PBEsol run on O2Zr in P42/nmc, No. 137, +1% [001] uniaxial strain, lateral dimensions fixed finished: mean electron effective mass = 0.78 electron masses
GFN1-xTB (tight binding) run on ordered InP0.5As0.5 in P-4m2, No. 115, biaxial ε_∥ = +1.6%, (110) plane finished: lowest optical phonon at the zone centre (negative if imaginary) = 36.73 cm⁻¹
PBEsol run on AsINi2 in R3m, No. 160 finished: formation energy = 0.07 eV per atom
GFN1-xTB (tight binding) run on C6Si5Sn in C2, No. 5, biaxial ε_∥ = +1.6%, (100) plane (remark: doubtful) finished: mean electron effective mass = 0.44 electron masses
rigid-ion Morse (force field) run on alpha-cristobalite O2Si in P41212, No. 92 finished: energy relative to the P3121 structure = 58.11 meV/atom
PBEsol run on HgIn2Mg2Si in Pm, No. 6 finished: volume = 21.9 Å³ per atom
PBEsol run on MoN in P63mc finished: density of states within about 0.2 eV of the Fermi level = 0.716 states/eV per atom, mean Fermi velocity = 3.709 10⁵ m/s
MACE-MPA-0 (machine-learned potential) run on CaLa2O6Ti in P21/c, No. 14, under uniaxial strain of +0.75% in the [010] direction finished: energy relative to the unstrained cell = 0.361 meV/atom, uniaxial stress, positive in tension = 1.120 GPa
GFN1-xTB (tight binding) run on Ni3PtSi4 in Pm, No. 6 (remark: doubtful: it relaxed to a cell whose proportions differ from the given one's by over 8%) finished: volume = 14.5 Å³ per atom
r²SCAN run on Al2NiTa in Fm-3m, No. 225 finished: lowest optical phonon at the zone centre (negative if imaginary) = 126.0 cm⁻¹
HSE06@PBE run on Al4Br7 in R-3m, No. 166, using the In4Br7 cell parameters finished: theoretical smallest direct gap = 3.141 eV
LAK run on CoNiRu in I4mm, No. 107 (remark: doubtful) finished: net magnetic moment = 1.36 μB per atom
GW (G0W0@PBE) run on GeO3Ti in Amm2, No. 38 finished: theoretical band gap = 3.92 eV
PBEsol run on LuS in P63mc finished: formation energy = -1.42 eV per atom [experimental value: LuS (Fm-3m): formation enthalpy = -416.6 kJ/mol (powder, 298 K, Knudsen effusion mass spectrometry with Gibbs-Duhem integration)]
PBE run on BiFeO3 in R3m, No. 160 finished: lattice constant a = 5.667 Å, lattice constant c = 7.179 Å, density = 7.805 g/cm³, mean distance to the nearest neighbour = 1.982 Å [experimental value: BiFeO3 (rhombohedral R3c): density = 8.33 g/cm³ (powder, X-ray density, XRD Rietveld)]
r²SCAN run on GaNbO4 in P-4m2 (remark: doubtful) finished: mean electron effective mass = 0.76 electron masses